{"formula": "Zr2Si3C5", "sg": "R3m, No. 160", "xc": "PBE", "atomic volume [Å3/atom]": 12.8}
{"formula": "TiN", "sg": "P6_3/mmc, No. 194", "xc": "PET-OMAD-S (machine-learned potential)", "atomic volume [Å3/atom]": 9.5, "measured": "TiN (Fm-3m): volume = 9.49 Å³/atom (diffraction)"}
{"formula": "zincblende SiGe", "xc": "RPBE", "atomic volume [Å3/atom]": 22.9}
{"formula": "GeSe", "sg": "P63mc", "xc": "rev-vdW-DF2", "atomic volume [Å3/atom]": 28.4, "measured": "GeSe (Pnma): volume = 22.91 Å³/atom (diffraction)"}
{"formula": "Sn2CuPdNi4", "sg": "R-3m, No. 166", "xc": "MACE-MPA-0 (machine-learned potential)", "atomic volume [Å3/atom]": 13.7}
{"formula": "Sn2NiPdAg4", "sg": "Pm, No. 6", "case": "(001)-plane biaxial strain: +1%", "xc": "PBEsol", "atomic volume [Å3/atom]": 16.7}
{"formula": "ZnHgTe2", "sg": "R3m", "xc": "PET-OMAD-S (machine-learned potential)", "atomic volume [Å3/atom]": 31.2}
{"formula": "η-InCu2", "xc": "r2SCAN", "atomic volume [Å3/atom]": 14.9}